Crystal & Space group & System & Theory & Remark & Result & expt. \\
\hline
PtPd & Pmmn & - & r2SCAN meta-GGA & - & phonon-limited resistivity at 300 K 11.9 μΩ cm & - \\
Sc2Co4BCSi2 & Amm2 & - & PET-OMat-S (machine-learned potential) & - & volume 11.5 Å³/atom & - \\
Pd3Mo & R-3m & - & DFT-LDA & - & volume 14.3 Å³/atom & - \\
MoSi2-type Au2Al & I4/mmm & +1.6% uniaxial strain along [110], other dimensions held & EAM (force field) & - & lowest optical phonon at the zone centre (negative if imaginary) 88.72 cm⁻¹ & - \\
HgCdCuAs2O8 & P1 & - & SevenNet-l3i5 (machine-learned potential) & - & volume 14.8 Å³/atom & - \\
Hf3BN & R3m & - & DFT (PBEsol) & - & volume 14.8 Å³/atom & - \\
AuRb2Br & Fm-3m & - & PBEsol+SOC & - & hole mass (harmonic mean over directions) 0.900 m_e & - \\
Ge5Sn3 & P-4m2 & - & r2SCAN meta-GGA & - & formation energy 0.08 eV/atom & - \\
Zn2Cd3SSe4 & Imm2 & -0.75% biaxial strain in the (001) plane & r2SCAN meta-GGA & - & volume 25.4 Å³/atom & - \\
ZrNbS2Te2 & Cm & - & r2SCAN meta-GGA & doubtful: it includes the strain energy of another functional's geometry & formation energy -1.11 eV/atom & - \\
WBa2O5 & C2/c & - & MACE-MPA-0 (machine-learned potential) & - & elastic Debye temperature 310.0 K & - \\
AgAcOSe & P4/nmm & +1.5% (110) biaxial strain & DFT (PBEsol) & - & calculated band gap 0.92 eV & - \\
Bi2RbKS4 & C2 & - & DFT (PBEsol) & - & hole mass (harmonic mean over directions) 2.552 m_e; shear modulus (Hill average) 10.09 GPa; Young's modulus (Hill average) 25.34 GPa; Poisson's ratio (Hill average) 0.256; longitudinal speed of sound in a polycrystal 2.595 km/s & - \\
In2Au3Ni & P-3m1 & - & DFT-LDA & - & volume 16.7 Å³/atom & - \\
Ga2CuAgSe4 & I-42m & - & HISS+SOC & - & calculated band gap 1.24 eV & - \\
TiMo2S3Se3 & R3 & - & HSEsol & - & calculated band gap 0.00 eV & - \\
InCuSiTe4 & I-4 & - & r2SCAN meta-GGA & - & lowest optical phonon at the zone centre (negative if imaginary) 53.37 cm⁻¹ & - \\
GaKO2 & Pna2_1 & at the lattice parameters of KAlO2 & r²SCAN+rVV10 & - & calculated band gap 4.06 eV & - \\
MoV & Imma & - & MACE-MPA-0 (machine-learned potential) & - & bulk modulus 264 GPa & - \\
AuPb2I7 & P-1 & - & DFT (PBEsol) & - & shear modulus (Hill average) 7.82 GPa; Young's modulus (Hill average) 19.75 GPa; Poisson's ratio (Hill average) 0.263; longitudinal speed of sound in a polycrystal 1.923 km/s; transverse speed of sound in a polycrystal 1.091 km/s; elastic Debye temperature 107.5 K & - \\
SrTiN2 & I-42d & - & DFT (PBEsol) & - & mean electronic relative permittivity 7.081; long-wavelength refractive index (mean over directions) 2.661; birefringence (extraordinary less ordinary index) -0.125 & - \\
GaAlB2As4 & Cm & - & r2SCAN meta-GGA & - & density 4.843 g/cm³; mean distance to the nearest neighbour 2.178 Å; lattice constant a 12.15 Å; lattice constant b 3.666 Å; lattice constant c 6.518 Å; β of the conventional cell 99.17 ° & - \\
antiperovskite InLa3O & Pm-3m & - & DFT (PBEsol) & - & bulk modulus 73 GPa & - \\
Mn3Nb2Ge & R-3m & - & r2SCAN meta-GGA & - & volume 14.2 Å³/atom & - \\
Sr3SSe2 & P-3m1 & - & PET-MAD-S 1.6 (machine-learned potential) & - & formation energy -2.43 eV/atom & - \\
NiIr2Si6 & P-3m1 & - & DFT-LDA & - & volume 14.4 Å³/atom & - \\
Ta5HfN6 & P-6m2 & - & DFT-LDA & doubtful: it includes the strain energy of another functional's geometry & formation energy -1.81 eV/atom & - \\
NiO & R-3m & - & r²SCANh & - & net magnetic moment 0.00 μB/atom & - \\
VLi2KO4 & I-42m & - & SevenNet-l3i5 (machine-learned potential) & - & shear modulus (Hill average) 26.69 GPa; Young's modulus (Hill average) 68.14 GPa; elastic constant C11 99.58 GPa; elastic constant C12 41.73 GPa; elastic constant C13 32.83 GPa; elastic constant C33 60.56 GPa & - \\
palmierite-type Nb2Ba3O8 & - & -3% biaxial (10-10) strain at constant perpendicular cell length & HSE06 hybrid DFT & - & calculated band gap 6.26 eV & - \\
Al4Fe5Si & P4/mmm & - & SevenNet-0 (machine-learned potential) & - & volume 11.6 Å³/atom & - \\
pyrite-type PbO2 & - & - & r2SCAN meta-GGA & without LO-TO splitting & highest zone-center phonon frequency 555 cm-1 & PbO2 (P42/mnm): highest zone-centre phonon 653 cm⁻¹ (Raman) \\